DFT results

Compound  Symmetry  System  Method  Remark  Result  lab value
monoclinic Mn2IrCo  C2/m, no. 12  external pressure of 5 GPa  PBEsol  not the ground state  mean density of states in a window of roughly ±0.2 eV centred on EF 1.446 states/eV per atom; average band velocity magnitude at EF 2.870 10⁵ m/s; spin polarization near the Fermi level -9.49 %; maximum spin magnetic moment on a single atom 0.370 μ_B  -
cubic Cs2NaFeF6  Fm-3m, no. 225  -  LDA+U  -  maximum spin magnetic moment on a single atom 4.239 μ_B  -
rhombohedral InGaZnO4  R3m, no. 160  -  r2SCAN  -  electron effective mass m* 0.21 m_0  InGaZnO4 (amorphous): electron mass = 0.34 m_e
trigonal HfZrS3Se  P3m1, no. 156  uniaxial strain ∥ [0001]: +2%  PBE+D3(BJ)  -  mean atomic volume 22.7 Å^3/atom  -
monoclinic InBeN  P2_1/c, no. 14  with the lattice vectors of LiBeN  PBEsol  -  calculated electronic band gap 0.00 eV  -
cubic K2TeBr6  -  -  PBEsol  -  calculated smallest direct gap 2.097 eV  -
luzonite-type InGa3P4  -  -  PBEsol  -  calculated smallest direct gap 0.969 eV  -
orthorhombic MoWO6  Amm2, no. 38  +0.8% biaxial strain parallel to (001)  PBE  -  mean atomic volume 14.5 Å^3/atom  -
In2AlP2As  Imm2  -  PBEsol  -  mean atomic volume 24.5 Å^3/atom  -
tetragonal Ba2ScNbO6  P4/mmm, no. 123  -  MACE-MPA-0 (machine-learned potential)  -  formation energy -3.17 eV per atom  -
La3Co2Ni11Si2  Cmmm  -  PBE  -  maximum spin magnetic moment on a single atom 0.320 μ_B  -
CdZrCSe  P3m1  -2% uniaxial strain along [0001]  HSE06  -  calculated electronic band gap 1.59 eV  -
B2 NiAl  Pm-3m, no. 221  -  PBE  -  unit cell dimension a 2.892 Å; theoretical density 5.882 g/cc; mean distance to the closest neighbouring atom 2.504 Å; minimum first-shell coordination distance d_min of Ni 2.504 Å; largest Ni–ligand distance in the first coordination shell 2.504 Å  a = 2.88 Å, density = 5.86 g/cm³
hexagonal AlP2N3  P-6m2, no. 187  -  PBE+D3(BJ)  -  mean density of states in a window of roughly ±0.4 eV centred on EF 0.294 states/eV per atom  -
orthorhombic SnGe  Imm2, no. 44  uniaxial strain ∥ [010]: +2%  PBEsol  -  mean density of states in a window of roughly ±0.2 eV centred on EF 0.094 states/eV per atom; total energy per atom referenced to zero strain 2.467 meV per atom; uniaxial normal stress (compression negative) 1.443 GPa  -
brookite TiO2  Pbca, no. 61  -4.5% biaxial strain parallel to (001)  PBE  -  mean in-plane stress σ∥ (positive = tensile) -14.39 GPa  -